TmCo2Ge2 (I4/mmm, tetragonal) by PET-OMat-S (machine-learned potential) → mean atomic volume 16 Å^3/atom
A15 Ta3Si (Pm-3n) by MS1 → mean atomic volume 16 Å^3/atom
Sn<sub>2</sub>Ni<sub>3</sub>Au<sub>2</sub> (R-3m) by DFT (PBEsol) → mean atomic volume 15 Å^3/atom
VNbSc<sub>2</sub>O<sub>8</sub> (Amm2) by DFT (PBEsol) → mean atomic volume 13 Å^3/atom
Cd<sub>3</sub>Mg<sub>2</sub>S<sub>5</sub> (R-3m) by SevenNet-l3i5 (machine-learned potential) → mean atomic volume 20 Å^3/atom
ReMoS<sub>3</sub>Te (Pmn2<sub>1</sub>) by r²SCAN+D3(BJ)-ATM → mean atomic volume 20 Å^3/atom
macedonite (lead titanium oxide) by MACE-MPA-0+D3(BJ) (machine-learned potential) → mean atomic volume 13 Å^3/atom [measured: volume = 12.66 Å³/atom (90 K, diffraction)]
Sn3Cu2Ag (R-3c) by DFT (PBEsol) → mean atomic volume 20 Å^3/atom
CaSn2Te3 (Immm) by PET-OMat-S (machine-learned potential) → mean atomic volume 33 Å^3/atom
Sn<sub>2</sub>S<sub>3</sub>Se (Cm) by rev-vdW-DF2 → mean atomic volume 24 Å^3/atom
Al<sub>4</sub>HgSb<sub>4</sub>Te (Cm) by PET-OMAD-S (machine-learned potential) → mean atomic volume 30 Å^3/atom
Nb<sub>2</sub>Sr<sub>2</sub>BaO<sub>8</sub> (R3m) by SevenNet-l3i5+D3(BJ) (machine-learned potential) → mean atomic volume 17 Å^3/atom
Au<sub>3</sub>Pt<sub>2</sub>Cr<sub>3</sub> (Cmmm) by PET-OMat-S (machine-learned potential) (remark: not the ground state) → mean atomic volume 16 Å^3/atom
BiSn<sub>2</sub>Au<sub>6</sub>Sb<sub>3</sub> (Amm2) by PET-OMAD-S (machine-learned potential) → mean atomic volume 23 Å^3/atom
NbFr<sub>2</sub>SeBr<sub>5</sub> (I4mm) by PET-MAD-S 1.6+D3(BJ) (machine-learned potential) → mean atomic volume 34 Å^3/atom
TlFeBr3 (Pnma) by DFT (r2SCAN) → mean atomic volume 28 Å^3/atom
Sr2Pt2Pd2P3 (I-4m2) by DFT (r2SCAN) → mean atomic volume 19 Å^3/atom
Bi<sub>2</sub>PtNi (P-3m1) by DFT (PBEsol) → mean atomic volume 21 Å^3/atom
Al<sub>2</sub>YbGe<sub>2</sub> (P-3m1) by DFT (PBEsol) → mean atomic volume 20 Å^3/atom [measured: volume = 21.38 Å³/atom (293 K, diffraction)]
strontium indium oxide (SrIn<sub>2</sub>O<sub>4</sub>) (Fd-3m) by DFT (PBEsol) → mean atomic volume 15 Å^3/atom [measured: SrIn2O4 (Pnma): volume = 13.10 Å³/atom (diffraction)]
Al<sub>7</sub>Nb<sub>5</sub>Ta (R3m) by DFT (r2SCAN) → mean atomic volume 16 Å^3/atom
LuCuO3 (R-3c) by DFT (r2SCAN) → mean atomic volume 10 Å^3/atom
Co<sub>2</sub>WMnTi<sub>8</sub> (C2/m) by DFT (PBEsol) → mean atomic volume 14 Å^3/atom
In<sub>4</sub>Rh<sub>5</sub>Zr (P4/mmm) by PET-OMAD-S (machine-learned potential) → mean atomic volume 16 Å^3/atom
GaAlRh<sub>2</sub>Li<sub>4</sub> (P-4m2) by PET-OMAD-S (machine-learned potential) → mean atomic volume 13 Å^3/atom
MoTiSi (Pnma) by DFT (PBEsol) → mean atomic volume 15 Å^3/atom
W5Ag (Cmmm) by DFT (PBEsol) → mean atomic volume 16 Å^3/atom
ZnAuYLa (P4mm) by DFT (PBEsol) → mean atomic volume 24 Å^3/atom
Al2Ga4P5As (P1) by DFT (PBEsol) → mean atomic volume 21 Å^3/atom
In<sub>4</sub>AsP<sub>3</sub>S<sub>8</sub>Se<sub>8</sub> (C2) by PET-OMat-S+D3(BJ) (machine-learned potential) → mean atomic volume 26 Å^3/atom
ZnHg<sub>3</sub>MgTe<sub>5</sub> (R3m) by DFT (PBEsol) → mean atomic volume 33 Å^3/atom
Ca<sub>7</sub>Ba<sub>2</sub>Se<sub>3</sub>Te<sub>6</sub> (Cm) by DFT (PBEsol) → mean atomic volume 31 Å^3/atom